First-principles data

Crystal  Space group  Case  expt.  Functional  Result
CdI2-type HfSe₂  -  -  smallest direct gap 2.02 eV (1T, reflectivity), band gap 1.1 eV  hybrid DFT (HSE06)  theoretical smallest valence-to-conduction band separation at the same k-point 2.27 eV; theoretical band gap including spin-orbit coupling 1.00 eV
(211)-oriented cubic Hf₃Pt surface  Pm3̄n  -  -  DFT (r2SCAN)  electron work function 3.7 eV
SrLaInSeS3  Pnma  -  -  r2SCAN+rVV10  B0 64 GPa
Sc3Mn4Fe14In4Sn14  Amm2  (100) surface  -  DFT (r2SCAN)  F adsorption energy (r2SCAN) -0.84 eV
SrBeBiH  P-3m1  -  -  DFT (r2SCAN)  mean atomic volume 20 A^3/atom
orthorhombic NiGa₂O₄  Imma  -  -  DFT (r2SCAN)  magnetization M 0.0 Bohr magnetons per atom
TlLaCu6Al8O24  Pm-3  -  -  DFT (r2SCAN)  magnetization M 0.0 Bohr magnetons per atom
orthorhombic MgAlSbTe  Pca2₁  -  -  r2SCAN+rVV10  theoretical band gap 2.2 eV
1T-NiTe₂  P3̄m1  -  -  DFT (r2SCAN)  shear modulus μ 20 GPa; Young's modulus E 52 GPa
trigonal Li₂Sn₂Te₃  P3̄m1  -  -  DFT (r2SCAN)  shear modulus μ 21 GPa; Young's modulus E 52 GPa
rhombohedral ordered NaBa₁.₅Sr₁.₅CaB₃N₆  R3̄m  -  -  hybrid DFT (HSE06)  theoretical smallest valence-to-conduction band separation at the same k-point 3.31 eV; theoretical band gap including spin-orbit coupling 3.29 eV; ρ_calc 3.83 g/cm3; formation energy with respect to competing phases 17 meV/atom
orthorhombic Rh₂BiSb  Amm2  -  -  r2SCAN+rVV10  ΔEf -0.2 eV/atom
hexagonal PrCo₄B  P6/mmm  -  -  DFT (r2SCAN)  ρ_calc 8.26 g/cm3
monoclinic Zn₃Sn(CN₂)₄  C2  -  -  DFT (r2SCAN)  mean atomic volume 14 A^3/atom
(0001)-oriented trigonal Zr₂TaSn₂C₂ surface  P3̄m1  -  -  DFT (r2SCAN)  specific surface energy 0.7 J m⁻²
HfTaSi  P-62m  (11-21) surface  -  DFT (r2SCAN)  specific surface energy 2.2 J m⁻²
trigonal Ta₁₄InGa₃SnC₁₀  P3m1  -  -  DFT (r2SCAN)  mean atomic volume 13 A^3/atom
Ni2MoO6  Pbcn  -  -  r2SCAN+U  shear modulus μ 51 GPa; Young's modulus E 136 GPa
(101̄7)-oriented rhombohedral Y₂Sc₂HfN₅ surface  R3̄m  -  -  DFT-PBEsol  specific surface energy 1.6 J m⁻²
triclinic AsTe₃  P1  -  -  hybrid DFT (HSE06)  theoretical band gap 0.5 eV
orthorhombic PdInSb  Cmce  -  -  DFT (r2SCAN)  magnetization M 0.0 Bohr magnetons per atom
orthorhombic MnB₁₃C  Ima2  -  -  DFT (r2SCAN)  ΔEf 0.0 eV/atom
(011)-oriented triclinic Na₂Cu(SO₄)₂ surface  P1̄  -  -  r2SCAN+U+rVV10  specific surface energy 0.3 J m⁻²
rhombohedral Li₂BiSbSe₄  R3̄m  -  -  r2SCAN+rVV10  ρ_calc 5.88 g/cm3; formation energy with respect to competing phases 7 meV/atom; cohesive energy Ec 3.19 eV/atom
(100)-oriented cubic Cs₆CaGe₈ surface  Pa3̄  -  -  DFT (r2SCAN)  specific surface energy 0.2 J m⁻²
trigonal KLaHf₂Te₂O₁₂  P3̄  -  -  DFT (r2SCAN)  mean atomic volume 15 A^3/atom
(001)-oriented triclinic Pd₃₀Rh₆Te₂₃ surface  P1  -  -  RPBE  DFT (RPBE) adsorption energy for H* -0.22 eV
hexagonal YTaN₂  P6₃/mmc  -  -  DFT (r2SCAN)  ΔEf -1.6 eV/atom
rhombohedral MoSe₂  R3m  carriers: electrons  -  a thermal average over PBEsol's bands (fitted to HSE06's, with spin-orbit coupling)  n-type conductivity effective mass from HSE06 bands 0.508 m₀
tetragonal SrCu₂O₄  I4₁/a  -  -  r2SCAN+U  shear modulus μ 46 GPa; Young's modulus E 123 GPa
tetragonal ordered BeGe₀.₄Si₀.₆N₂  I4̄  -  -  DFT (r2SCAN)  shear modulus μ 174 GPa; Young's modulus E 415 GPa
(101̄3)-oriented hexagonal TiWC₂ surface  P6₃/mmc  -  -  DFT (r2SCAN)  electron work function 3.4 eV